ordered Sc$_{0.5}$In$_{0.5}$N (P4/mmm, tetragonal), neutral oxygen interstitial (O$_{i}$), 32 atoms per supercell, pure elements as reference
functional: r2SCAN meta-GGA
formation energy: 0.69 eV

(11$\bar{2}$0)-oriented ordered Ga$_{0.75}$Al$_{0.25}$P$_{0.75}$As$_{0.25}$ surface (R3m, rhombohedral), film thickness 3.9 Å
functional: GGA-PBE
electron affinity: 3.60 eV

ScIn$_3$Te$_4$, (100) thin film, ca. 8 Å thick, outermost tellurium exchanged for selenium
functional: rSCAN
ionization energy: 5.69 eV

ordered Si$_{0.5}$Ge$_{0.5}$ (C2/m, monoclinic), neutral hydrogen interstitial (H$_{i}$), 36-site supercell, μ_Si at the Si-rich limit
functional: DFT-LDA
remark: doubtful: it includes the strain energy of another functional's geometry
formation energy: 1.04 eV

Bi$_2$Te$_2$S (R$\bar{3}$m, rhombohedral), two-dimensional structure, 2L
functional: PBE0@PBE
theoretical smallest direct gap: 1.412 eV
experiment: bulk Bi2Te2S (R-3m): band gap = 0.22 eV (polycrystal, from the Seebeck coefficient against temperature)

ordered Ge$_{0.5}$Si$_{0.5}$O$_2$ (C2, monoclinic)
functional: rSCAN
formation energy: -2.40 eV per atom

SnSiO4 (P-421m), (100) surface, 9.1 Å film
functional: PBE0@PBE
electron affinity: 4.50 eV

V5S4 (I4/m)
functional: GGA-PBEsol
density of states within about 0.2 eV of the Fermi level: 0.600 states/eV per atom

(11$\bar{2}$0)-oriented ordered CdS$_{0.5}$Se$_{0.5}$ surface (R3m, rhombohedral), film thickness 8.6 Å
functional: HSE06@PBE
ionization energy: 6.47 eV

BPS4 (I222), Ge substituting for P, under +2.4% of biaxial strain in the (001) plane, 16.7% Ge
functional: HSEsol
remark: doubtful
net spin moment of the cell: 0.002 μB
largest spin moment on one atom: 0.000 μB

beta-Ge$_3$N$_4$, neutral germanium monovacancy (V$_{Ge}$), periodic cell with 28 atoms
functional: optB86b-vdW
net spin moment of the cell: 4 μB
largest spin moment on one atom: 0.642 μB

BiSbTe$_3$, neutral bismuth-on-antimony antisite (Bi$_{Sb}$) in a sheet, periodic cell with 20 atoms
functional: GGA-PBEsol
electron affinity: 4.34 eV